Within r2SCAN, PbSnSi2CGe3 in Cm is found to have a cell volume per atom of 22 Å³ per atom.
Within HISS, NbAlW10 in P-1 is found to have a cell volume per atom of 16 Å³ per atom.
Within PET-MAD-S 1.6 (machine-learned potential), CuPtAsS2 in Cmc21 is found to have a cell volume per atom of 18 Å³ per atom. Experiment gives CuPtAsS2 (Cmc21) a volume of 17.45 Å³/atom (diffraction).
Zn4Hg3S7 in I-4m2 was studied in LDA, where its cell volume per atom equals 21 Å³ per atom.
Within HSE06, M-TaYO4 (under 1.5 GPa pressure) is found to have a cell volume per atom of 12 Å³ per atom. When TaYO4 (P2/c) at ambient pressure is measured, the volume is 12.25 Å³/atom (diffraction).
Within SOGGA11, InAl3NP2As in Pm is found to have a cell volume per atom of 19 Å³ per atom.
Within PBEsol, Co2N in Pnnm (+1.6% biaxial strain in the (001) plane) is found to have a cell volume per atom of 9 Å³ per atom. Experiment gives unstrained Co2N (Pnnm) a volume of 9.52 Å³/atom (diffraction).
Within MACE-MPA-0 (machine-learned potential), CuCo4Nb3 in I4/mmm is found to have a cell volume per atom of 13 Å³ per atom.
Within r2SCAN, BiInSr in P3m1 is found to have a cell volume per atom of 35 Å³ per atom.
Within SevenNet-l3i5 (machine-learned potential), Ta6C5 in C2/m is found to have a cell volume per atom of 12 Å³ per atom.
BiSbGeO5 in Cm (+2.4% uniaxial deformation along [001]) was studied in HSE06, where its cell volume per atom equals 15 Å³ per atom.
Li2SrSiO4 in I-42m was studied in HSE06, where its cell volume per atom equals 11 Å³ per atom.
Within r2SCAN+D3(BJ)-ATM, GaInAg2Te4 in I-42m is found to have a cell volume per atom of 32 Å³ per atom.
Within HSE06, Al5Si in P-62m is found to have a cell volume per atom of 16 Å³ per atom.
Within optB86b-vdW, Mo2NbSiC4 in P3m1 is found to have a cell volume per atom of 12 Å³ per atom.
Within PBEsol, AlNiMoTi in F-43m is found to have a cell volume per atom of 14 Å³ per atom.
RuNb2Ti2 in R-3m was studied in SCAN+rVV10, where its cell volume per atom equals 16 Å³ per atom.
Within r2SCAN+D3(BJ)-ATM, MgZnHfO4 in Cm is found to have a cell volume per atom of 13 Å³ per atom.
Within HSE06, Sn3ZnPb2S6 in C2/m is found to have a cell volume per atom of 25 Å³ per atom.
ordered In0.5Al0.5S in C2/c was studied in MACE-MPA-0 (machine-learned potential), where its cell volume per atom equals 27 Å³ per atom.
InNiBa in P63/mmc was studied in MACE-MPA-0 (machine-learned potential), where its cell volume per atom equals 29 Å³ per atom.
Within r2SCAN, ordered Ga0.25Al0.75N in P-43m (under 5 GPa pressure) is found to have a cell volume per atom of 10 Å³ per atom.
Within HSE12, NbAs in P-6m2 is found to have a cell volume per atom of 17 Å³ per atom. In the lab, NbAs (I41md) shows a volume of 17.39 Å³/atom (diffraction).
InAl3Mg2Se8 in R-3m was studied in HSE06, where its cell volume per atom equals 23 Å³ per atom.